W2Mo2C3 (space group Pmn21), no spin
functional: r²SCAN
volume per atom: 11.3 Å^3/atom

CuNiMn2S4 (space group I-42m), (112) face
functional: r²SCAN
surface energy σ: 0.61 J/m²

Cs2KCa2F7 (space group I4/mmm)
functional: HSE
calculated smallest direct band-gap energy E_g,dir: 8.50 eV

PbBi2O4 (space group C2/m)
functional: r²SCAN+rVV10
density: 9.07 g/cm³
decomposition energy (negative if stable): 139 meV atom⁻¹
atomization energy per atom: 3.98 eV/atom

delafossite cuprous ferrite
functional: r²SCAN
OER overpotential: 0.48 V
ΔG_O* − ΔG_OH*: 1.55 eV
OH adsorption free energy: 1.06 eV
distance of the descriptor ΔG(*O) − ΔG(*OH) from 1.6 eV: 0.05 eV

SbOF3 (space group P21/m)
functional: r²SCAN+rVV10
calculated band gap: 3.77 eV

Ta3Ir12Ge2 (space group C222)
functional: GGA-PBEsol
net magnetization: 0.00 μ_B/atom

Ta3MoS8 (space group P63/mmc)
functional: r²SCAN+rVV10
density: 6.51 g/cm³
decomposition energy (negative if stable): 9 meV atom⁻¹
atomization energy per atom: 5.78 eV/atom
N(E_F): 0.40 per eV per atom

ZrTiGeSi3 (space group C2)
functional: GGA-PBEsol
bulk elastic modulus: 139 GPa

TlScO2 (space group R-3m)
functional: r²SCAN
density: 8.01 g/cm³
decomposition energy (negative if stable): 106 meV atom⁻¹
atomization energy per atom: 5.50 eV/atom

Ba3OSe2 (space group P4/nmm)
functional: HSE
E_form: -2.35 eV/atom

Li4CuGa2AsS8 (space group P-42m)
functional: r²SCAN+rVV10
net magnetization: 0.00 μ_B/atom

Cu2HgAl2Te5 (space group C2221)
functional: HSE
calculated smallest direct band-gap energy E_g,dir: 1.61 eV
calculated fundamental gap including spin–orbit effects: 1.38 eV

PaPd6Bi (space group P4/mmm)
functional: r²SCAN
shear modulus: 39 GPa
Young's modulus (Y): 108 GPa

Ca3Hf2O7 (space group Cmc21), (100) face
functional: r²SCAN
surface energy σ: 0.99 J/m²

Li6LaSb2As (space group R3m)
functional: r²SCAN+rVV10
volume per atom: 19.5 Å^3/atom

Mg2Cd5Sb2Te4 (space group C2/c), (001) face
functional: r²SCAN+rVV10
remark: perhaps lowered by a distortion
surface energy σ: 0.45 J/m²

CuSi2P3 (space group Cc), neutral V_Cu defect, Cu-rich
functional: r²SCAN
formation energy: 1.42 eV

Ba5Bi3 (space group P63/mcm), (11-20) face
functional: r²SCAN+rVV10
surface energy σ: 0.62 J/m²

Cs2CaCdCl6 (space group Fm-3m)
functional: r²SCAN+rVV10
self-trapping energy E_ST of a hole: 0.80 eV
position of the hole polaron level relative to the valence band edge: 2.52 eV

ordered Ba0.2Sr0.8O (space group P-3m1)
functional: r²SCAN
volume per atom: 17.8 Å^3/atom

Ni7Pt2 (space group C2/m), (001) face, slab: large
functional: r²SCAN
r²SCAN adsorption energy of O: 0.92 eV

GdAg7ZnSn3Te4Se8 (space group P1)
functional: r²SCAN+rVV10
E_form: -0.36 eV/atom

Ba2LuH3O2 (space group Cccm)
functional: r²SCAN
volume per atom: 16.6 Å^3/atom

Ba3BeO4 (space group R-3c)
functional: r²SCAN
E_form: -2.86 eV/atom

LiTlCu2Cd2In2S8 (space group Pmm2)
functional: r²SCAN
r2SCAN high-frequency relative permittivity: 8.88

Tl(IO3)(SeO4) (space group P1)
functional: r²SCAN+rVV10
bulk elastic modulus: 34 GPa

Mn3B4 (space group Immm)
functional: r²SCAN
volume per atom: 8.1 Å^3/atom
expt.: volume 8.24 Å³/atom (diffraction)

Al5O3N3 (space group Pmm2)
functional: r²SCAN
density: 3.01 g/cm³
decomposition energy (negative if stable): 117 meV atom⁻¹
atomization energy per atom: 5.99 eV/atom

CaGe2O5 (space group C2/c)
functional: r²SCAN
net magnetization: 0.00 μ_B/atom

Ag3Al5S9 (space group P1)
functional: r²SCAN
net magnetization: 0.00 μ_B/atom

Y2PtTe2 (space group R-3m)
functional: r²SCAN
bulk elastic modulus: 19 GPa